Simulation summary

lutetium platinum phosphide (LuPtP) (P-6m2), (0001) slab
functional: r²SCAN
surface energy γ: 1.7 J/m²

CsSeO3 (P21/m)
functional: r²SCAN
ρ_calc: 3.63 g/cc
formation energy with respect to competing phases: 18 meV/atom
atomisation energy per atom: 3.63 eV/atom

Ra2HgBi2 intermetallic (Ibam)
functional: HSE06
theoretical minimum vertical gap between the valence and conduction bands: 0.36 eV

mercury palladium vanadium sulfide (HgPdV2S4) (C2/m)
functional: PBEsol
ρ_calc: 6.74 g/cc
DOS at E_F: 0.54 per eV per atom

cadmium manganese oxide (CdMnO2) (R-3m)
functional: r²SCAN+U
atomic volume: 12 Å³ per atom

LiLaIrIn4 intermetallic (P4/mmm)
functional: r²SCAN
ρ_calc: 7.90 g/cc
atomisation energy per atom: 3.62 eV/atom
DOS at E_F: 0.47 per eV per atom

Zr2PdIn8 (P4/mmm), no spin
functional: r²SCAN
ρ_calc: 8.20 g/cc
atomisation energy per atom: 3.47 eV/atom
DOS at E_F: 0.375 per eV per atom

cesium yttrium mercury selenide (CsYHgSe3) (Cmcm), start: HSE06
functional: derived from G0W0@HSE06
ΔE_g (G₀W₀ − HSE06): 0.63 eV

WC-type CrC
functional: PBE
magnetic moment per atom: 0.0 μ_B/atom

cubic PbCsBr3 (Pm-3m)
functional: HSEsol
theoretical minimum vertical gap between the valence and conduction bands: 2.02 eV
ρ_calc: 4.74 g/cc
formation energy with respect to competing phases: 21 meV/atom
lab value: PbCsBr3 (orthorhombic, Pnma): density 4.87 g/cm³ (300 K)

calcium iridium boride (CaIr2B2) (Fddd)
functional: PBE
magnetic moment per atom: 0.0 μ_B/atom

zirconium titanium beryllium silicide (ZrTi3Be3Si3) (Amm2)
functional: r²SCAN
theoretical VBM–CBM gap: 0.0 eV

magnesium zinc nickel oxide (Mg2ZnNi3O6) (C2/m)
functional: r²SCAN
heat of formation: -1.8 eV/atom

MnWO4 (F-43m), double counting: following, kelvin: 600
functional: PBEsol+DMFT at 600 K
percentage of magnetic-ion-derived states at the poorer edge of the DMFT gap E_g, reported as 0 if E_g is zero or set by a wide band: 2 %
site-averaged persistent magnetic moment μ_Mn in DMFT: 4.8 μB

Rb2NaCrF6 (Fm-3m)
functional: r²SCAN+U
magnetic moment per atom: 0.3 μ_B/atom

Li2WO4 (P2/c)
functional: HSE06
atomic volume: 10 Å³ per atom
lab value: Li2WO4 (C2/c): volume 10.36 Å³/atom (diffraction)

cesium cobalt oxide (Cs5Co2O7) (P21)
functional: r²SCAN+U
heat of formation: -1.3 eV/atom

NbF5 (C2/m)
functional: r²SCAN
ρ_calc: 3.52 g/cc
formation energy with respect to competing phases: 22 meV/atom
atomisation energy per atom: 5.12 eV/atom
lab value: NbF5 (monoclinic, C2/m): density 3.54 g/cm³ (single crystal)

V7K4SbO20 (Pc)
functional: r²SCAN+U
atomic volume: 15 Å³ per atom

lithium strontium europium fluoride (Li2SrEuF6) (R32)
functional: r²SCAN
atomic volume: 11 Å³ per atom

NaSrSb (P4/nmm)
functional: HSE06
theoretical VBM–CBM gap: 1.6 eV

manganese iron arsenide (MnFeAs) (P-62m)
functional: r²SCAN
ρ_calc: 7.86 g/cc
formation energy with respect to competing phases: 94 meV/atom
atomisation energy per atom: 3.79 eV/atom
DOS at E_F: 0.41 per eV per atom

potassium magnesium nickel fluoride (K2MgNiF6) (P4/mmm)
functional: r²SCAN+rVV10
ρ_calc: 3.64 g/cc
formation energy with respect to competing phases: 1 meV/atom
atomisation energy per atom: 4.54 eV/atom

Au2Cs2ICl5 (Pmm2)
functional: r²SCAN+rVV10
heat of formation: -1.2 eV/atom